* tetragonal BaGe2Mn2 [I4/mmm, #139], (001) plane strained biaxially by +2%, remaining dimensions unchanged: DFT (r2SCAN) density of states within about 0.2 eV of the Fermi level 0.572 states/eV per atom, spin polarisation near the Fermi level -3.33 %, largest spin moment on one atom 3.290 μB [experiment: unstrained BaGe2Mn2 (I4/mmm): ordered moment = 3.66 μB (for Mn, 2 K, neutron powder diffraction)]
* monoclinic Co2PdPt2 [C2/m, #12]: DFT (r2SCAN) density of states within about 0.2 eV of the Fermi level 0.853 states/eV per atom, spin polarisation near the Fermi level -68.11 %, largest spin moment on one atom 2.116 μB
* hexagonal ordered Mg0.875Zn0.125 [P-6m2, #187]: hybrid DFT (HSE06) (remark: doubtful) density of states within about 0.2 eV of the Fermi level 0.321 states/eV per atom
* cubic Li7Rh [Fm-3m, #225], +2.25% shear, axes [001] and [110]: DFT (r2SCAN) density of states within about 0.2 eV of the Fermi level 0.374 states/eV per atom, energy relative to the unstrained cell 0.771 meV/atom, shear stress 0.495 GPa
* trigonal Ge2NbO6 [P-31m, #162]: DFT-PBEsol (remark: doubtful: a missing or small moment may come from starting with too little spin, or none) density of states within about 0.2 eV of the Fermi level 0.331 states/eV per atom, shear modulus (Hill average) 121.4 GPa, Young's modulus (Hill average) 310.5 GPa, elastic constant C11 399.8 GPa, elastic constant C12 172.7 GPa, elastic constant C13 162.6 GPa
* ZrSnSe4 [P2/m]: DFT (LDA) density of states within about 0.2 eV of the Fermi level 0.292 states/eV per atom
* tetragonal NiPdPt5Si2 [I-4m2, #119]: rSCAN density of states within about 0.2 eV of the Fermi level 0.631 states/eV per atom
* Ni2Ag2Sn3 [Amm2]: DFT-PBEsol density of states within about 0.2 eV of the Fermi level 0.524 states/eV per atom
* hexagonal SnTa [P6_3/mmc, #194]: DFT (r2SCAN) density of states within about 0.2 eV of the Fermi level 1.086 states/eV per atom
* tetragonal FePt2Zn [P4/mmm, #123], (001) plane strained biaxially by +2.4%, remaining dimensions unchanged: DFT-PBEsol density of states within about 0.2 eV of the Fermi level 0.488 states/eV per atom, mean Fermi velocity 5.309 10⁵ m/s, spin polarisation near the Fermi level -44.55 %, largest spin moment on one atom 3.038 μB, orbital moment of the most magnetic element 0.067 μB, energy relative to the unstrained cell 21.78 meV/atom
* orthorhombic Co3Ni2PdPt2 [Pmmm, #47]: DFT (r2SCAN) density of states within about 0.2 eV of the Fermi level 0.802 states/eV per atom, spin polarisation near the Fermi level -62.90 %, largest spin moment on one atom 2.140 μB
* Hf2AuNiCu2In2 [P-4m2]: hybrid DFT (HSE06) density of states within about 0.2 eV of the Fermi level 0.182 states/eV per atom